Crystal; Symmetry; observed; Functional; Formation energy per atom [eV per atom]
CaMgAu2Al; I-4m2; -; MACE-MPA-0 (machine-learned potential); -0.63
BaPdAs2; Cmcm; -; HSE06; -0.94
silver orthoarsenate; P-43n; formation enthalpy = -634 kJ/mol, or -0.8214 eV/atom (powder, 298 K, tabulated standard enthalpy); TPSS; -0.57
RhCuAl2; Fm-3m; -; optB88-vdW; -0.59